## CuAl3As2S2 (space group P-4m2)
SCAN+rVV10 results
hole effective mass (harmonic mean over directions): 0.555 m₀

## Al₅Ga₃N₇P (space group P3m1), sheared by +1.5% between the [1-100] and [0001] axes
HSE06 hybrid DFT results
density of states N(E) averaged over approximately E_F ± 0.4 eV: 0.043 states/eV per atom

## Co-Pt compound CoPt₇ (space group Fm-3m)
MS0 results
remark: doubtful: the cell isn't fully relaxed
formation energy per atom: -0.06 eV/atom

## scandium polonide (space group P6₃/mmc)
HSE06 hybrid DFT results
formation energy per atom: -0.82 eV/atom

## ordered Ba₀.₅Ca₀.₅AgAs (space group P-3m1)
PET-OMAD-S (machine-learned potential) results
formation energy per atom: -0.77 eV/atom

## lutetium dodecaboride (space group Fm-3m)
HSE06 hybrid DFT results
calculated energy band gap: 0.00 eV
measured: band gap = 0 eV (a metal, no gap)

## Ge2H7N3O2 (space group P-1)
r2SCAN+D3(BJ) results
ρ: 2.530 g/cc
average nearest-neighbor distance: 1.309 angstrom
a: 4.618 angstrom
lattice constant b: 6.723 angstrom
length of lattice vector c: 10.09 angstrom
mean Ge-site bond distance (CN = 2): 1.520 angstrom

## CCrNTi₃ (space group Amm2), 120° spin-spiral state
DFT-LDA results
V/N: 11.3 Å³ per atom

## Al₃As₂B₃Sb₄ (space group P3m1), (0001) biaxial strain, ε = -1.6%
HSE06 hybrid DFT results
density of states N(E) averaged over approximately E_F ± 0.4 eV: 0.082 states/eV per atom
E_strained − E_unstrained: 5.930 meV/atom
avg. in-plane stress (+ = tension): -2.804 GPa

## Ni-Au-Cu-Sn compound Ni₃Au₂CuSn₂ (space group Pm), -1.2% axial strain in the [100] direction
HSE06 hybrid DFT results
calculated energy band gap: 0.00 eV

## lead zinc selenide PbZn₄Se₅ (space group I4/mmm)
HSE06 hybrid DFT results
remark: doubtful: it includes the strain energy of another functional's geometry
formation energy per atom: -0.46 eV/atom

## C₂Cr₂Hf₃N₃ (space group I4mm)
r2SCAN meta-GGA results
density of states N(E) averaged over approximately E_F ± 0.2 eV: 0.226 states/eV per atom
spin polarisation of the electronic states near the Fermi level: 44.28 %
maximum local spin moment: 3.048 μ_B

## cobalt aluminum silicide Co₄Al₃Si (space group R3)
DFT (PBEsol) results
V/N: 11.4 Å³ per atom

## Cu4ZnCdAl2Te8 (space group Amm2), -0.5% biaxial strain in the (001) plane
SevenNet-0 (machine-learned potential) results
E_strained − E_unstrained: 0.146 meV/atom
avg. in-plane stress (+ = tension): -0.163 GPa

## silver palladium oxide Ag₂PdO₂ (space group Immm), (010) biaxial strain, ε = +2%
r2SCAN+rVV10 results
V/N: 13.7 Å³ per atom
measured: unstrained Ag2PdO2 (Immm): volume = 13.56 Å³/atom (diffraction)

## Li₄MnO₁₂P₃V (space group P1)
DFT (PBEsol) results
net magnetization: 0.33 μB per atom